DFT results

DFT-r2SCAN predicts that Hg₃TeI₄ (R3c, No. 161) has a ρ of 5.71 g/cm^3, an energy above the convex hull of competing phases of 77 meV per atom and a cohesive energy of 1.35 eV atom⁻¹. Measurements on Hg3TeI4 (cubic, F-43m) find a density of 7.03 g/cm³ (experimental; cell contents Hg2.48Te0.8I3.20).
r2SCAN+U predicts that FeVO4 (I-4) has a mean atomic volume of 21.8 A^3/atom. In experiments on FeVO4 (Cmcm), the volume is 11.86 Å³/atom (diffraction).
DFT-r2SCAN predicts that TcMn₆Ir₆ (Immm, No. 71) has a magnetic moment per atom of 0.00 Bohr magnetons per atom.
DFT-r2SCAN gives MnSbF₈ (P1̄, No. 2) a ρ of 4.06 g/cm^3, an energy above the convex hull of competing phases of 30 meV per atom and a cohesive energy of 3.83 eV atom⁻¹.
DFT-r2SCAN predicts that TiBe₄Zn (Cmmm, No. 65) has a ρ of 3.98 g/cm^3, an energy above the convex hull of competing phases of 68 meV per atom, a cohesive energy of 3.72 eV atom⁻¹ and a total density of states (TDOS) at E_F of 0.33 per eV per atom.
DFT-r2SCAN gives MnOs (I4₁/amd, No. 141) a highest magnetic moment on any atom of 3.17 Bohr magnetons, a saturation magnetization of 0.00 T, an absolute DOS spin polarization at E_F of 0.0 % and an energy gain of the FM state over the most stable alternative spin configuration of -250 meV per magnetic atom.
DFT-r2SCAN predicts that Mg₂NCl (P4/nmm, No. 129) has a magnetic moment per atom of 0.00 Bohr magnetons per atom.
r2SCAN+rVV10 predicts that Zr2OSe3 (R-3m) has a ρ of 5.55 g/cm^3, an energy above the convex hull of competing phases of 34 meV per atom and a cohesive energy of 5.91 eV atom⁻¹.
DFT-r2SCAN predicts that Sr₃CaTiO₆ (I4mm, No. 107) has a magnetic moment per atom of 0.00 Bohr magnetons per atom.
DFT-r2SCAN predicts that PbSe (I4/m, No. 87) has a mean atomic volume of 34.4 A^3/atom. Experimentally, PbSe (Fm-3m) has a volume of 28.45 Å³/atom (120 K, diffraction).
DFT-PBE gives UGeN (Cmcm, No. 63) a highest magnetic moment on any atom of 0.95 Bohr magnetons, a saturation magnetization of 0.27 T, an absolute DOS spin polarization at E_F of 79 % and an energy gain of the FM state over the most stable alternative spin configuration of 11 meV per magnetic atom.
DFT-PBE predicts that CaSO₄ (Cmcm, No. 63) (spin polarization neglected) has a formation enthalpy of -2.18 eV atom⁻¹. In the lab, CaSO4 (anhydrite, Cmcm) shows a formation enthalpy of -1434.5 kJ/mol, or -2.4779 eV/atom (298 K).